DFT results

Crystal  Symmetry  Functional  Volume [Å³/atom]  experimental value
tetragonal YIr2P  I4_1/amd  DFT (r2SCAN)  17  -
hexagonal ScPtSn  P-62c  DFT (r2SCAN)  19  volume = 19.13 Å³/atom (diffraction)